Computed values

Formula & Space group & System & expt. & Theory & Remark & Theoretical smallest direct gap [eV] \\
\hline
tetragonal ordered Mg$_{0.5}$Zn$_{0.5}$O & I4$_1$/amd & - & Mg0.5Zn0.5O (alloy, P63mc): band gap 4.5 eV (film) & optB88-vdW & - & 2.992 \\
monoclinic ordered YSc$_{0.5}$Ga$_{0.5}$N$_2$ & P2/m & - & - & GW (G₀W₀@PBE) & - & 1.063 \\
trigonal Mg$_3$P$_2$ & P-3m1 & ε$_{biax}$ = -0.5% in the (0001) plane & unstrained Mg3P2 (Ia-3): band gap 1.6 eV (approximate value) & PBE & - & 1.531 \\
GaAs & - & - & band gap 1.42 eV (zincblende, 297 K, earlier measurement quoted from literature) & PBE+D3(BJ) & - & 0.314 \\
ZnGeO2 & P4/nmm & - & - & LDA & - & 1.994 \\
monoclinic ordered Sn$_{0.5}$Ge$_{0.5}$S & Cm & - & - & HSE06@PBE & - & 0.333 \\
HfMoO5 & I4mm & - & - & RPBE & - & 0.995 \\
monoclinic SiGeP$_2$O & P2$_1$ & ε$_{biax}$ = +0.5% in the (010) plane & - & HSE06@PBE & - & 2.252 \\
monoclinic Ge$_2$SiN$_4$ & Pm & ε$_{biax}$ = +3% in the (001) plane & - & PBEsol & - & 2.501 \\
Ba3Si2 & P43212 & - & - & PBEsol & - & 0.479 \\
SnSiC2 & P3m1 & on the lattice of PbSiC2 & - & PBEsol & - & 1.551 \\
Hf3TiSSe7 & - & sheet, +1% biaxial strain in its plane & - & PBEsol & - & 0.190 \\
ZrGeO4 & P4/nbm & - & - & HSE06 & - & 5.424 \\
zinc-blende PbS & - & - & PbS (rocksalt, Fm-3m): smallest direct gap 0.41 eV (300 K, direct) & HSE06 & - & 1.806 \\
ε-FeSi & - & - & smallest direct gap 0.08 eV (single crystal, 4.2 K, infrared reflectivity and THz spectroscopy) & PBEsol & doubtful: the gap is so narrow that the bands may be crossed or inverted & 0.164 \\
Zn4SSe3 & Pm & - & - & WC & - & 1.336 \\